Simulation summary

ωB97X gives AuAgCl6 (P312) (at 0.5 GPa) (remark: doubtful) a computed lowest direct bandgap of 5.622 eV.

PET-OMat-S (machine-learned potential) predicts that Ag2Li2TiS4 (Aem2) has a B_0 of 32 GPa.

MACE-MPA-0+D3(BJ) (machine-learned potential) gives ZnSc4As4S (R3m) (-0.5% uniaxial strain along [11-20]) an energy difference ΔE with respect to the unstrained lattice of -0.097 meV/atom and a uniaxial stress σ (positive in tension) of 0.048 GPa.

PBEsol predicts that Fe4PdMn4 (I4/mmm) (remark: doubtful) has a magnetic moment of 0.4 μ_B/atom.

HSE06 gives PtCu3Al (Imm2) (+1.12% shear strain between [001] and [100]) a computed band gap of 0.0 eV.

SOGGA11 gives MnPt7 (I4/mmm) (+2.25% uniaxial strain along [001], other dimensions held) a DOS within ~0.4 eV of E_F of 1.141 states/eV per atom and a maximum local spin moment of 3.890 μB.

r2SCAN gives BaAgAl2 (R-3m) a formation energy per atom of -0.2 eV per atom.

PBEsol predicts that Ba4As2S (Fd-3m) has a B_0 of 29 GPa.

HSE06 predicts that PbMgZnSe3 (P3m1) has a computed lowest direct bandgap of 2.111 eV.

r2SCAN+rVV10 gives Sn2H2Cl4 (P2_1/c) (at 0.5 GPa) a unit-cell parameter a of 7.475 Å, a lattice parameter b of 6.092 Å, a c lattice constant of 8.630 Å, a ρ_calc of 3.368 g/cm³, a ⟨d_NN⟩ of 2.021 Å and a shortest H–X distance (X in the first shell) of 1.697 Å.

HSE03 gives Ti2Mo3 (R-3m) a computed band gap of 0.0 eV.

HSE06 predicts that ordered Hf0.5Zr0.5O2 (Cmmm) (+0.75% shear strain between [100] and [001]) (remark: doubtful) has an effective mass of electrons of 0.84 m_e.

BLYP predicts that YLuTi2O7 (C2) (remark: doubtful: it includes the strain energy of another functional's geometry) has a formation energy per atom of -3.6 eV per atom.

r2SCAN gives YLuAl2O6 (P-3m1) a computed lowest direct bandgap of 4.632 eV.

r2SCAN predicts that Ni5Cu2Au2 (Immm) (+2% biaxial strain in the (001) plane) has a magnetic moment of 0.3 μ_B/atom.

PBEsol predicts that CdCrSi4O10 (P4/ncc) has a formation energy per atom of -2.4 eV per atom.

G0W0+BSE predicts that ordered Al0.5Ga0.5NbO4 (Cm) (-0.5% uniaxial strain along [001]) has a lowest direct exciton binding energy of 1.070 eV, an E_X (lowest bright state) of 5.003 eV and a 589 nm refractive index with excitonic contributions included of 2.071.

LDA predicts that 3C-elemental silver has a volume of 16 A^3/atom. In the lab, it shows a volume of 17.06 Å³/atom (diffraction).

r2SCAN predicts that Mo10Si6C (P-31m) has a formation energy per atom of -0.3 eV per atom.

HSE06+D3 gives IrSF (P3m1) a unit-cell parameter a of 3.344 Å, a c lattice constant of 4.885 Å, a ρ_calc of 8.537 g/cm³ and a ⟨d_NN⟩ of 2.247 Å.

EAM (force field) gives Pt5Ni4Ag (P4/mmm) an elastic stiffness constant C44 of 74.18 GPa, a VRH Poisson's ratio of 0.376, a longitudinal wave velocity of the polycrystalline aggregate of 4.033 km s⁻¹, a speed of sound (shear waves, polycrystal) of 1.798 km s⁻¹ and an elastic Debye temperature θ_D of 255.4 K.

mBJ predicts that SnSiO4 (P312) has an effective mass of electrons of 0.87 m_e.

HSE06 gives As8O8Te3S (P4/mmm) a computed band gap of 0.0 eV.

HSE06 predicts that ordered MgSe0.125Te0.875 (Pmm2) (+3% uniaxial strain along [010]) has a unit-cell parameter a of 4.531 Å, a lattice parameter b of 9.333 Å, a c lattice constant of 12.50 Å, a ρ_calc of 3.666 g/cm³, a ⟨d_NN⟩ of 2.752 Å and a shortest Se–X distance (X in the first shell) of 2.629 Å.

HSE06 predicts that Ag4Cl2IBr (Aem2) has a relative energy vs. I-4 ordering of 1.127 meV/atom.

r2SCAN gives Y4Hf3Ge3O18 (Cm) a volume of 12 A^3/atom.

HSE06 gives Li2MoS4 (I-42m) a computed lowest direct bandgap of 2.504 eV.

PBEsol gives Zr6FeCd5 (Immm) a computed band gap of 0.0 eV.

r2SCAN predicts that Ba2MgSeO6 (Fm-3m) has a unit-cell parameter a of 7.963 Å, a ρ_calc of 6.235 g/cm³ and a ⟨d_NN⟩ of 2.062 Å.

PBEsol+DMFT gives Co3Ni2AgIn2 (R3m) a largest lasting magnetic moment of any d shell in the paramagnetic regime of 1.165 μB, a max. d-shell μ_inst of 1.666 μB and a quasiparticle mass enhancement of 3.389.

rev-vdW-DF2 gives ordered Ga2S0.5Se1.5Te (R3m) a formation energy per atom of -0.4 eV per atom.

rVV10 predicts that Ni2PtAl3 (P3m1) (+0.5% biaxial strain in the (10-10) plane) has a DOS within ~0.2 eV of E_F of 0.534 states/eV per atom, an energy difference ΔE with respect to the unstrained lattice of 0.449 meV/atom and an average in-plane stress (tensile positive) of 1.075 GPa.